Calculated properties

HSE06 gives FeBiBa2S5 (No. 62) a cell parameter a of 12.219 Å, a lattice constant b of 8.903 Å and a length of lattice vector c of 9.037 Å. Experimentally, it has a = 12.096, b = 8.893, c = 8.824 Å (orthorhombic Pnma, powder, 300 K, synchrotron XRPD Rietveld, on the paper's own axes).
revTPSS gives α-phosphorus sesquisulfide (remark: it relaxed far from the starting structure) a cell parameter a of 11.857 Å, a lattice constant b of 10.627 Å and a length of lattice vector c of 18.639 Å. Experiment gives P4S3 (Pnma) a = 10.456, b = 9.548, c = 13.625 Å (diffraction, on the paper's own axes).
r²SCAN+U+rVV10 gives CdCl2-type ferrous chloride a volume of 21.6 A^3/atom. In experiments on it, the volume is 21.91 Å³/atom (diffraction).
r2SCAN gives inverse perovskite lithium barium fluoride (geometry optimized at the r²SCAN-D4 level) a high-frequency dielectric constant of 2.51.
PBE+D3 gives zinc blende gallium nitride (No. 216) an ω_TO(Γ) of 533 cm-1. In experiments on it, the zone-centre TO phonon is 552 cm⁻¹ (cubic, 298 K, Raman scattering).
BLYP predicts that dicopper antimonide (Cu2Sb) (No. 129) has a cell parameter a of 4.178 Å and a length of lattice vector c of 6.200 Å. In the lab, it shows a = 4 Å (tP6).
MACE-MPA-0 (a learned potential that was trained on PBE), at its own relaxed structure and not DFT's predicts that UB4 (P4/mbm) has a heat of formation of -0.52 eV/atom. Experiment gives UB4 (P4/mbm) a formation enthalpy of -245.7 kJ/mol (298 K).
revPBE predicts that calcite-type zinc carbonate has an elastic stiffness constant C33 of 130 GPa, an elastic stiffness constant C44 of 29.1 GPa and an elastic stiffness constant C66 of 50.9 GPa.
vdW-DF3-opt2 predicts that beryl (Be3Al2Si6O18) has a theoretical smallest direct gap of 5.11 eV. Experiment gives Be3Al2Si6O18 (P6/mcc) a band gap of 8.9 eV (single crystal, 300 K, estimate from VUV reflection and luminescence excitation spectra).
r²SCAN0 gives rhombohedral BiI3 (R-3) a heat of formation of -0.54 eV/atom. Experimentally, it has a formation enthalpy of -150 kJ/mol, or -0.389 eV/atom (298 K).
RPBE predicts that zinc blende ZnS has a heat of formation of -0.78 eV/atom. When it is measured, the formation enthalpy is -205 kJ/mol (zincblende, 298 K).
vdW-DF2 gives AgGdGe (No. 189) a spin moment at the Gd site of 6.92 μB.